When YPtAuAg (F222) is calculated with HSE06 hybrid DFT, the volume is 19 Å³ per atom.

When the zirconium tin sulfide ZrSn2S6 (R-3) is calculated with vdW-DF3-opt2, the volume is 23 Å³ per atom.

We ran DFT (PBEsol) on scheelite-type calcium molybdate (+1% biaxial strain in the (110) plane) and found that its volume is 13 Å³ per atom. When unstrained CaMoO4 (I41/a) is measured, the volume is 12.99 Å³/atom (298 K, diffraction).

When ordered PtGe0.5Si0.5 (Fm-3m) is calculated with r2SCAN meta-GGA, the volume is 15 Å³ per atom.

We ran DFT (PBEsol) on Au4BiIn2Sb (Fmmm) and found that its volume is 23 Å³ per atom.

When Pb3S2Se2Sn (Cmmm) is calculated with PET-MAD-S 1.6 (machine-learned potential), the volume is 28 Å³ per atom.

When AgTaCl6 (R-3) (at 1 GPa) is calculated with PET-OMAD-S (machine-learned potential), the volume is 23 Å³ per atom.

When ordered Ga0.8Al0.2P0.8As0.2 (Imm2) (-0.8% biaxial strain in the (010) plane) is calculated with MACE-MPA-0 (machine-learned potential), the volume is 21 Å³ per atom.

When TiPt3In2 (P4/mmm) is calculated with MACE-MPA-0 (machine-learned potential) (remark: doubtful: it relaxed to a cell whose proportions differ from the given one's by over 8%), the volume is 17 Å³ per atom.

We ran DFT (PBEsol) on Ba2Lu2AgAuSe2Te4 (Amm2) and found that its volume is 28 Å³ per atom.

When Ir2CdAl (Cmmm) is calculated with r2SCAN meta-GGA, the volume is 15 Å³ per atom.

When chalcopyrite-ordered GaSb0.5As0.5 is calculated with HSE06 hybrid DFT, the volume is 26 Å³ per atom.

When rock salt scandium monosulfide (-2.25% uniaxial strain along [001]) is calculated with M06-SX, the volume is 17 Å³ per atom. Experimentally, unstrained ScS (Fm-3m) has a volume of 17.23 Å³/atom (diffraction).

When ordered Cd0.5Mg0.5S0.25Se0.75 (Amm2) is calculated with PET-MAD-S 1.6 (machine-learned potential), the volume is 27 Å³ per atom.

When MgZrRuRh (F-43m) is calculated with r²SCAN-L, the volume is 16 Å³ per atom.

We ran HSE06 hybrid DFT on intermetallic Mn2Fe (C2/c) and found that its volume is 10 Å³ per atom.

We ran MACE-MPA-0 (machine-learned potential) on Nb3B4 (Immm) (-2.4% biaxial strain in the (100) plane) and found that its volume is 10 Å³ per atom. When unstrained Nb3B4 (Immm) is measured, the volume is 10.97 Å³/atom (diffraction).

We ran r2SCAN meta-GGA on the strontium aluminum iron oxide Sr6AlFeO2 (Fm-3m) (remark: doubtful) and found that its volume is 27 Å³ per atom.

We ran HSE06 hybrid DFT on intermetallic MgLaMn2Al (I-4m2) (remark: doubtful: it relaxed to a cell whose proportions differ from the given one's by over 8%) and found that its volume is 24 Å³ per atom.

When platinum monogermanide (P213) is calculated with MS-PBEl, the volume is 16 Å³ per atom. As measured, PtGe (Pnma) has a volume of 16.08 Å³/atom (diffraction).

We ran r2SCAN meta-GGA on BaPdZn2Al (Imm2) (at 2 GPa) and found that its volume is 21 Å³ per atom.

When the sodium strontium lanthanum selenide NaSr2LaSe4 (P2/m) (-0.5% biaxial strain in the (001) plane) is calculated with DFT (PBEsol), the volume is 28 Å³ per atom.

We ran r2SCAN meta-GGA on the niobium carbide Nb4C3 (I4/mmm) and found that its volume is 13 Å³ per atom.

We ran DFT (PBEsol) on In2O2Se2Zn (C2) and found that its volume is 21 Å³ per atom.